Calculated properties

## WPb2 in P6_222, #180, (0001) face, 10.1-Å-thick slab
PET-MAD-S 1.6 (machine-learned potential) results
surface energy per unit area: 0.5 J m⁻²

## IrSe2 in C2/m, #12
PET-MAD-S 1.6 (machine-learned potential) results
atomic volume: 20 Å3/atom
measured: IrSe2 (Pnma): volume 19.35 Å³/atom (diffraction)

## SnSi3O8 in Cmmm, neutral Si vacancy (site 1 of 2), 24-atom cell, from the pure elements
SevenNet-l3i5 (machine-learned potential) results
E_form: 12.9 eV

## Si3GeSn2 in P3m1, #156, (11-20) face, 8.3 Å film with H-terminated surfaces
DFT-PBE results
computed minimum vertical band gap: 1.221 eV